First-principles data

| formula | space group | experimental value | functional | volume [Å³ per atom] |
|---|---|---|---|---|
| Sn3Te2Se | Immm | - | r2SCAN+rVV10 | 30.1 |
| cubic perovskite SrTaO3 | Pm-3m | - | r2SCAN | 13.1 |
| Ni4Ir2GaSi | P-4m2 | - | r2SCAN | 12.0 |
| MnAm6Ge2S14 | P3 | - | r2SCAN | 22.4 |
| La3Ni2PtSn3 | P-62m | - | r2SCAN | 22.8 |
| Sr2OsO5 | Pnma | - | r2SCAN | 13.5 |
| CaPd4Ga2 | P4_2/mnm | - | r2SCAN | 17.2 |
| MnNi6Al5 | Cmmm | - | r2SCAN | 11.8 |
| Ra3SrBi2O9 | P-3m1 | - | r2SCAN | 17.1 |
| Mn2VO6 | P4_2/mnm | - | r2SCAN+U | 9.5 |
| CrRh2Pd | R-3m | - | r2SCAN | 13.9 |
| CeCuSi | P6_3/mmc | volume = 20.44 Å³/atom (diffraction) | r2SCAN | 20.5 |
| TlLaCdCl6 | P-31c | - | r2SCAN+rVV10 | 31.7 |
| La2SiTe | P6_3/mmc | - | r2SCAN+rVV10 | 32.9 |
| Y7SbAs5 | Cmcm | - | r2SCAN+rVV10 | 25.9 |
| Fe4Ni5Zn | Pmmm | - | r2SCAN | 11.3 |
| Ti4Ta2Nb2Mo | P-1 | - | r2SCAN | 17.3 |
| TlCeNiSe3 | P2_1/m | - | r2SCAN+rVV10 | 27.8 |
| C23H32O6 | P1 | - | r2SCAN+rVV10 | 7.9 |
| ScAuZnAl | F-43m | - | r2SCAN | 16.8 |
| NiCu6Zn | P4/mmm | - | r2SCAN | 11.5 |
| LaSc2Zr | Pmmm | - | r2SCAN | 27.0 |
| BaCu9Ge4 | I4/mcm | volume = 14.91 Å³/atom (diffraction) | r2SCAN | 14.7 |
| LiCo(CO3)2 | R-3 | - | r2SCAN+U | 8.5 |
| GaPO4 | P21 | GaPO4 (P3121): volume = 12.74 Å³/atom (293 K, diffraction) | r2SCAN | 15.0 |
| Ca2Rh3CuGe4 | P-4m2 | - | r2SCAN | 17.8 |
| HfCoGa5 | P4/mmm | - | r2SCAN | 15.7 |
| MgCoSb | P4/nmm | - | r2SCAN | 18.2 |
| TlPt2S3 | R-3m | - | r2SCAN+rVV10 | 21.8 |
| Cs4AgAu3 | Pmm2 | - | r2SCAN | 41.0 |
| Ta2Ga3Al4 | C2/m | - | r2SCAN | 15.8 |
| BaCuZn4 | C2/m | - | r2SCAN | 20.5 |